DFT results

| crystal | symmetry | case | functional | remark | result | lab value |
|---|---|---|---|---|---|---|
| Nb6GaSn | Pm-3 | - | DFT-PBE | - | calculated density 8.533 g/cc; mean nearest-neighbour distance 2.651 Å; unit-cell parameter a 5.255 Å; mean bond length between the Ga site and its 12 nearest neighbours 2.922 Å | - |
| Sn2GePb | P3m1 | - | SevenNet-0 (machine-learned potential) | without LO-TO splitting | highest phonon wavenumber at q = 0 (without LO–TO splitting) 189 cm^-1 | - |
| Pt2NiAg2Cu7 | Pmm2 | +2% biaxial strain in the (001) plane, other dimensions held | SevenNet-l3i5 (machine-learned potential) | - | strain energy 10.61 meV atom⁻¹; ⟨σ_∥⟩ (tension positive) 5.965 GPa | - |
| ordered Mg0.5Hg0.5O | P3m1 | - | r2SCAN+D4 | doubtful: the result may have an error that comes from the set-up or the analysis | G_H 12.96 GPa; VRH Young's modulus 38.02 GPa; C11 242.1 GPa; C12 198.2 GPa; C13 148.9 GPa; C33 254.0 GPa | - |
| Ga2Al2P3As | Cm | - | DFT-PBE | - | electron effective mass m* 0.14 m_e | - |
| GeSiCSn | P3m1 | - | rSCAN | doubtful: it includes the strain energy of another functional's geometry | ΔH_f 0.51 eV atom⁻¹ | - |
| ordered Hf0.5Zr0.5N | P-6m2 | - | DFT-PBEsol | - | volume 11.9 Å3/atom | - |
| PtNiGe2 | Pmc21 | +2.4% uniaxial strain along [010] | DFT-PBEsol | - | volume 14.8 Å3/atom | - |
| Y5Si3 | P63/mcm | -0.5% uniaxial strain along [0001] | DFT-r2SCAN | - | mean transverse normal strain 0.078 % | - |
| CoCu5Sn6 | P-3m1 | -2% uniaxial strain along [1-100] | DFT-PBE | - | unit-cell parameter a 4.084 Å; c-axis lattice parameter 15.38 Å; calculated density 8.020 g/cc; mean nearest-neighbour distance 2.613 Å; d_min(Co–first shell) 2.525 Å; maximum first-shell Co–neighbour separation r_max 2.643 Å | - |
| ordered In0.5Ga0.5Sb | F-43m | - | DFT-PBEsol | - | energy difference ΔE with respect to the P-4m2 ordered configuration 6.153 meV atom⁻¹ | - |
| bixbyite yttria | - | at 8 GPa | DFT-PBEsol | - | unit-cell parameter a 10.37 Å; calculated density 5.375 g/cc; mean nearest-neighbour distance 2.199 Å; d_min(Y–first shell) 2.195 Å; maximum first-shell Y–neighbour separation r_max 2.295 Å; volume strain ε_V -4.718 % | Y2O3 (bixbyite, Ia-3) at ambient pressure: a = 10.607 Å; Y2O3 (cubic, Ia-3) at ambient pressure: density 5.03 g/cm³ (theoretical density) |
| NbWSi4 | C2/m | +0.75% biaxial strain in the (100) plane | DFT-PBE | - | density of electronic states g(E) within roughly 0.2 eV on either side of the Fermi level 0.266 states/eV per atom; strain energy 1.912 meV atom⁻¹; ⟨σ_∥⟩ (tension positive) 3.058 GPa | - |
| Al4P2AsSb | Amm2 | - | GFN1-xTB (tight binding) | - | volume 22.2 Å3/atom | - |
| ordered Hg0.5Zn0.5Se | P3m1 | - | DFT-PBEsol | - | G_H 18.65 GPa; VRH Young's modulus 50.35 GPa; C11 77.36 GPa; C12 44.20 GPa; C13 39.50 GPa; C33 105.6 GPa | - |
| SrCu2TiSe4 | Ama2 | - | DFT-PBE | - | ΔH_f -0.94 eV atom⁻¹ | - |
| ordered MgSe0.5Te0.5 | R3m | - | r2SCAN+SOC | - | volume 29.9 Å3/atom | - |
| Nb2W2Mo3 | R3m | - | r2SCAN+rVV10 | doubtful: it includes the strain energy of another functional's geometry | ΔH_f 0.39 eV atom⁻¹ | - |
| Ti4MoN5 | R-3m | -1% biaxial strain in the (0001) plane | DFT-PBE | - | ⟨σ_∥⟩ (tension positive) -5.237 GPa | - |
| high-temperature tetragonal niobium oxide phosphate | - | -3% biaxial strain in the (001) plane, other dimensions held | PET-OMat-S (machine-learned potential) | - | lowest q = 0 optical phonon frequency ν_opt (minus sign if imaginary) -130.7 cm^-1 | - |
| ordered SnS0.8Te0.2 | I4/m | - | DFT (LDA) | - | calculated band gap E_g 0.00 eV | - |
| BiScSe2Te | - | freestanding sheet | DFT-PBE | - | CBM depth below vacuum 5.05 eV | - |
| Ir6TaGeSi | P-6 | - | DFT-r2SCAN | - | density of electronic states g(E) within roughly 0.2 eV on either side of the Fermi level 0.634 states/eV per atom | - |
| ordered CsI0.5Br0.5 | Fm-3m | +1.6% biaxial strain in the (001) plane | DFT (LDA) | - | volume 40.0 Å3/atom | - |
| rhombohedral bismuth | - | -1.5% uniaxial strain along [1-100] | PW91 | - | volume 37.1 Å3/atom | unstrained Bi (R-3m): volume 35.38 Å³/atom (diffraction) |
| zirconium mononitride | P63/mmc | +2.25% biaxial strain in the (10-10) plane | DFT-PBE | without LO-TO splitting | highest phonon wavenumber at q = 0 (without LO–TO splitting) 572 cm^-1 | - |
| InCr3O4Cl4 | - | freestanding sheet, +1.5% biaxial strain in its plane | DFT-PBEsol | doubtful | CBM depth below vacuum 4.74 eV | - |
| ordered Ta1.5Nb0.5O5 | Cm | - | DFT-PBEsol | - | volume 13.8 Å3/atom | - |
| Cd2TeS | P4/mmm | - | DFT-PBE | - | ΔH_f -0.31 eV atom⁻¹ | - |
| SnGeTe2 | R-3m | - | DFT-PBEsol | - | volume 28.3 Å3/atom | - |
| Sn5SiGe6 | P31m | -1% biaxial strain in the (0001) plane | HSEsol | - | calculated band gap E_g 0.00 eV | - |
| TiSi2GeO8 | P-1 | - | MACE-MPA-0 (machine-learned potential) | without LO-TO splitting | highest phonon wavenumber at q = 0 (without LO–TO splitting) 854 cm^-1 | - |